Computed values

Experimentally, unstrained GaBO3 (R-3c) has a = 4.566, c = 14.176 Å (100 K, diffraction). calcite-type GaBO3 (R-3c) ((0001) biaxial strain, ε = +3%) was studied in PBE, where its lattice constant a equals 4.771 Å, its lattice constant c equals 14.14 Å, its density equals 4.594 g/cm³, its mean distance to the nearest neighbour equals 1.532 Å, its shortest distance from B to its first shell of neighbours equals 1.400 Å and its longest distance from B to its first shell of neighbours equals 1.400 Å.

Within PBE+D3(BJ), Sb2SSeI2 (P21/m) (-2.4% uniaxial strain along [001]) is found to have a calculated smallest direct gap of 1.337 eV.

WMoS3Se (R3m) (-1.5% biaxial strain in the (0001) plane) was studied in rev-vdW-DF2, where its strain normal to the (0001) plane equals 0.924 %.

In experiments on unstrained SiC (4-layer polytype, P63mc), the electronic permittivity is 6.56 (in the basal plane, long-wavelength limit of Cauchy fit to measured indices). 4H-SiC ((0001) biaxial strain, ε = -1.5%) was studied in PBE, where its lowest optical phonon at the zone centre (negative if imaginary) equals 190.5 cm⁻¹ and its mean electronic relative permittivity equals 7.071.

Cd2SSe (P3m1) (-4.5% biaxial strain in the (0001) plane) was studied in LDA, where its lowest optical phonon at the zone centre (negative if imaginary) equals 30.18 cm⁻¹.

As measured, Fe3Si (Fm-3m) has a density of 7.25 g/cm³ (D0_3, from lattice parameters) and a = 5.662 Å (D03, XRD). D03 Fe3Si was studied in PBE, where its density equals 7.399 g/cm³, its mean distance to the nearest neighbour equals 2.425 Å, its lattice constant a equals 5.600 Å and its mean distance from the Si site to its 8 nearest neighbours equals 2.425 Å.

Within PBE, Sc2VCrC4 (Pmmn) is found to have a volume of 11 Å³/atom.

AlBSb2 (Pmma) was studied in LDA, where its energy of formation equals 0.7 eV/atom.